Computed values

- fcc Ag(110) contact on rhombohedral AlF3(11-20), coincidence cell 2: r2SCAN+rVV10 with HSE06 band edges (remark: this method failed a lab check: a barrier's change between two metals on one substrate) n-SBH 1.11 eV, p-SBH 9.64 eV
- Pm-3m NiAl(110) on Fm-3m MnO(100): r2SCAN+rVV10 shortest interatomic distance across the interface 1.88 Å, potential step due to the interface dipole 1.47 eV
- orthorhombic SrN6(011) on top of tetragonal MnF2(100): r2SCAN+rVV10 work of separation W_sep 0.679 J m⁻², shortest interatomic distance across the interface 2.10 Å, potential step due to the interface dipole -0.208 eV
- hexagonal LiPd(0001) on top of trigonal GaPO4(10-12): r2SCAN+rVV10 (remark: this method failed a lab check: work of separation) work of separation W_sep 2.83 J m⁻²
- film of orthorhombic SiS2(010) on orthorhombic Sr3Sn2O7(100), coincidence cell 2: r2SCAN+rVV10 with HSE06 band edges valence band step from Sr3Sn2O7 to SiS2 -1.77 eV, conduction band step from Sr3Sn2O7 to SiS2 -2.02 eV
- β-W(110) on top of orthorhombic ScAlN2(110) [wurtzite (10-10)], coincidence cell 2: r2SCAN+rVV10 (remark: this method failed a lab check: work of separation) work of separation W_sep 3.47 J m⁻²
- Np2Ru3Si (R-3m, rhombohedral): r²SCAN net spin moment 1.04 Bohr magnetons per atom
- tetragonal W5Si3(100) contact on wurtz-stannite AgCd2GaS4(100): r2SCAN+rVV10 with HSE06 band edges (remark: this method failed a lab check: a barrier's change between two metals on one substrate) n-SBH 0.764 eV, p-SBH 1.46 eV
- film of cubic ZrO2(111) on cubic SrO(100): r2SCAN+rVV10 with HSE06 band edges valence band step from SrO to ZrO2 -2.71 eV, conduction band step from SrO to ZrO2 -2.49 eV
- In2Se3-oct/MoTe2 van der Waals heterostructure: r2SCAN+rVV10 with HSE06 band edges (remark: unreliable, as it has next to no gap; this method failed a lab check: barrier for holes) valence band step from In2Se3-oct to MoTe2 1.29 eV
- kagome CoSn(10-10) on top of orthorhombic Ru2Si(001): r2SCAN+rVV10 work of separation W_sep 4.28 J m⁻², shortest interatomic distance across the interface 2.46 Å, contact potential difference Φ(CoSn) − Φ(Ru2Si) -0.336 eV
- film of hexagonal WSe2(0001) on hexagonal MoS2(0001): r2SCAN+rVV10 with HSE06 band edges valence band step from MoS2 to WSe2 0.631 eV, conduction band step from MoS2 to WSe2 0.600 eV [experiment: the interface of WSe2 with MoS2: valence band offset 0.83 eV (WSe2's edge is the higher, monolayer heterobilayer with finite twist angle, at K, micro-XPS with STM/STS), conduction band offset 0.76 eV (in size, atomically thin van der Waals heterostructure, micro-beam XPS and STM/STS)]
- fcc Cu(110) on top of tetragonal CuAlS2(110): r2SCAN+rVV10 (remark: this method failed a lab check: work of separation) work of separation W_sep 1.66 J m⁻²
- antiperovskite Ti3AlN(100) on top of tetragonal HfO2(001): r2SCAN+rVV10 (remark: this method failed a lab check: work of separation) work of separation W_sep 2.01 J m⁻²
- Pu6In2C (Fm-3m, cubic): r²SCAN modulus of elasticity in shear 38 GPa, Young's modulus 95 GPa
- film of cubic In2O3(100) on orthorhombic Si2CN4(100): r2SCAN+rVV10 with HSE06 band edges valence band step from Si2CN4 to In2O3 -0.387 eV, conduction band step from Si2CN4 to In2O3 -3.55 eV
- monoclinic MoO2(10-1) on top of orthorhombic TiSi(110): r2SCAN+rVV10 work of separation W_sep 2.11 J m⁻², shortest interatomic distance across the interface 1.70 Å, contact potential difference Φ(MoO2) − Φ(TiSi) 1.99 eV
- cubic C(110) on top of trigonal SiO2(10-11), coincidence cell 2: r2SCAN+rVV10 shortest interatomic distance across the interface 1.37 Å
- IrGe on In2AsP(001): r²SCAN interface energy E_int 0.846 J m⁻²
- Heusler Ni2HfAl (Fm-3m), compare: structure: BEEF-vdW DFT formation energy E_form (BEEF-vdW) -0.633 eV atom⁻¹, formation energy uncertainty from the BEEF-vdW ensemble 0.040 eV atom⁻¹, σ(ΔE) relative to the lower-energy polymorph reported in its trial 39 meV per atom, ensemble fraction with E < E(lower structure reported in the trial) 58 % [experiment: formation enthalpy -232.8 kJ/mol (high-temperature direct synthesis calorimetry)]
- CdPo (F-43m, cubic): r2SCAN+rVV10 mass density 7.08 g/cc, decomposition energy (negative if stable) -179 meV per atom, cohesive energy E_c 2.19 eV atom⁻¹ [experiment: density 7.2 g/cm³ (sphalerite)]
- cubic CdTe(110) on top of tetragonal Sr4As2O(001), coincidence cell 2: r2SCAN+rVV10 work of separation W_sep 0.651 J m⁻², shortest interatomic distance across the interface 2.62 Å, potential step due to the interface dipole 1.59 eV
- In2Se3-oct/MoSe2 van der Waals heterostructure: r2SCAN+rVV10 with HSE06 band edges (remark: this method failed a lab check: barrier for holes) valence band step from In2Se3-oct to MoSe2 1.11 eV
- tetragonal Ta3B2(100) on top of MAX-phase Ti2AlN(10-10): r2SCAN+rVV10 work of separation W_sep 2.63 J m⁻², shortest interatomic distance across the interface 2.24 Å, contact potential difference Φ(Ta3B2) − Φ(Ti2AlN) 0.167 eV
- film of cubic CsAu(110) on orthorhombic AgCuS(010): r2SCAN+rVV10 with HSE06 band edges valence band step from AgCuS to CsAu -0.826 eV, conduction band step from AgCuS to CsAu -0.884 eV
- P63/mmc Dy(10-10) on F-43m ZnSe(100): r2SCAN+rVV10 shortest interatomic distance across the interface 2.81 Å, potential step due to the interface dipole -2.39 eV
- film of cubic ZnSe2(110) on cubic CdSe(110), coincidence cell 3: r2SCAN+rVV10 with HSE06 band edges valence band step from CdSe to ZnSe2 0.572 eV, conduction band step from CdSe to ZnSe2 0.835 eV
- fcc Cu(110) on top of rhombohedral CsGeI3(11-20), coincidence cell 2: r2SCAN+rVV10 (remark: this method failed a lab check: work of separation) work of separation W_sep 0.962 J m⁻²
- orthorhombic ZrSi(001) on top of hexagonal Ti(0001), coincidence cell 2: r2SCAN+rVV10 work of separation W_sep 3.74 J m⁻², shortest interatomic distance across the interface 2.59 Å, contact potential difference Φ(ZrSi) − Φ(Ti) -0.975 eV
- CsCl-type HoHg(110) on top of monoclinic AlNbO4(110): r2SCAN+rVV10 (remark: this method failed a lab check: work of separation) work of separation W_sep 1.94 J m⁻²
- cubic HoTl(111) on top of cubic TaN(100), coincidence cell 2: r2SCAN+rVV10 work of separation W_sep 1.93 J m⁻², shortest interatomic distance across the interface 2.24 Å, contact potential difference Φ(HoTl) − Φ(TaN) -0.210 eV
- Fm-3m Be2C(111) on R-3m RbTbSe2(0001): r2SCAN+rVV10 with HSE06 band edges (remark: 4f levels left out) valence band step from RbTbSe2 to Be2C -1.95 eV, conduction band step from RbTbSe2 to Be2C -2.58 eV